DFT results

Compound; Symmetry; Case; Functional; Remark; Bulk modulus [GPa]; expt.
VPd2; Immm; -; PET-OMAD-S (machine-learned potential); -; 212; -
Si3GeO8; Immm; -; PET-OMAD-S (machine-learned potential); -; 268; -
BAlP2; P-4m2; -; PBEsol; -; 116; -
ScCu; Pm-3m; at the lattice parameters of ScAu; PBEsol; -; 54; -
α-Hf; -; -; PBEsol; -; 115; bulk modulus 116.7 GPa (hcp (alpha), 300 K, high-pressure XRD)
LaYS2; P4/mmm; -; PBEsol; -; 95; -
rock-salt SrS; Fm-3m; +1.5% biaxial strain in the (001) plane; PBEsol; -; 48; unstrained SrS (Fm-3m): bulk modulus 58 GPa
delafossite LaCuO2; R-3m; -; PBEsol; -; 110; bulk modulus 154 GPa (delafossite, rhombohedral, powder, high-pressure XRD)
Ti2PtAl; P3m1; -; EAM (force field); doubtful: it relaxed to a cell whose proportions differ from the given one's by over 8%; 124; -
KLuS2; R-3m; -; PET-OMAD-S (machine-learned potential); -; 43; -
Ag2CuRu; P3m1; -; PET-OMat-S (machine-learned potential); -; 139; -
BaSr2Al3Si3H3; R3; -; LDA; -; 58; -
InBNSb; R3m; -; MACE-MPA-0 (machine-learned potential); -; 62; -
ZnSe; -; at 3 GPa; PET-OMAD-S (machine-learned potential); -; 76; ZnSe (zincblende, F-43m) at ambient pressure: bulk modulus 64.7 GPa (low-temperature limit)
AuPd2In; P-3m1; -; r2SCAN; -; 127; -
Pt6ZnSn; Fm-3m; -; PET-OMAD-S (machine-learned potential); -; 223; -
InAl2P2As; P3m1; -; GFN1-xTB (tight binding); -; 66; -
zinc-blende BN; -; -; rev-vdW-DF2; -; 375; bulk modulus 370 GPa (cubic)
villiaumite (NaF); -; -; PBEsol; -; 50; bulk modulus 46.4 GPa (villiaumite, static compression)
Na2In2SeS3; Cm; -; PET-OMAD-S (machine-learned potential); -; 47; -
MgZnO2; P-4m2; -; PBEsol; -; 133; -
TiWC; I-4m2; -; PBEsol; -; 231; -
Lu2InN3; P-3m1; -; PBEsol; -; 183; -
CsRbPdC2; P3m1; -; PBEsol; -; 34; -